IrGe (Pnma): calculated and measured properties

Formation energy
- calculated, DFT (PBE): -0.299 eV/atom
- calculated, PBE0: -0.469 eV/atom
- calculated, rVV10: -0.244 eV/atom
- calculated, vdW-DF2: -0.193 eV/atom
- calculated, the RPA on formation and cohesion (on r2SCAN's orbitals): -0.32 eV/atom
- calculated, BEEF-vdW: -0.27 eV/atom
- calculated, HSEsol: -0.464 eV/atom
- calculated, r2SCAN+D3(BJ): -0.343 eV/atom
- calculated, HSE06 hybrid DFT: -0.449 eV/atom
- calculated, HSE06+D3: -0.485 eV/atom
- calculated, DFT (PBEsol): -0.331 eV/atom
- calculated, DFT-LDA: -0.333 eV/atom
- calculated, optB88-vdW: -0.283 eV/atom
- calculated, r2SCAN meta-GGA: -0.335 eV/atom
- measured: -66.21 kJ/mol, or -0.3431 eV/atom (formation enthalpy, direct synthesis calorimetry)
- measured: -66.2 kJ/mol, or -0.343 eV per atom (formation enthalpy, by direct synthesis calorimetry)

Volume
- calculated, OFR2: 15.53 Å³/atom
- calculated, optB88-vdW: 16.38 Å³/atom
- calculated, DFT (PBE): 16.03 Å³/atom
- calculated, WC: 15.54 Å³/atom
- calculated, r2SCAN+rVV10: 15.45 Å³/atom
- calculated, PET-MAD-S 1.6 (machine-learned potential): 15.71 Å³/atom
- calculated, r2SCAN meta-GGA: 15.65 Å³/atom
- calculated, vdW-DF-cx: 15.52 Å³/atom
- calculated, PBE0: 15.36 Å³/atom
- calculated, rev-vdW-DF2: 16.14 Å³/atom
- calculated, HSE06 hybrid DFT: 15.38 Å³/atom
- calculated, rVV10: 16.64 Å³/atom
- calculated, DFT (PBEsol): 15.43 Å³/atom
- calculated, DFT-LDA: 15.15 Å³/atom
- measured: 15.37 Å³/atom (diffraction)

Superconducting temperature
- calculated, PBEsol+SOC: 3.5 K
- calculated, anisotropic Eliashberg theory in r2SCAN: 4.5 K
- calculated, isotropic Eliashberg theory in r2SCAN: 4.1 K
- calculated, r2SCAN, by McMillan's formula: 4.5 K
- calculated, PBEsol+SOC, by McMillan's formula: 3.9 K
- calculated, Eliashberg theory (on r2SCAN's linear response, with PBEsol's spin-orbit correction), by isotropic Eliashberg theory: 4.3 K
- calculated, r2SCAN meta-GGA: 4.1 K
- calculated, r2SCAN, by Allen and Dynes formula: 4.7 K
- calculated, PBEsol+SOC, by Allen and Dynes formula: 4.1 K
- measured: 4.7 K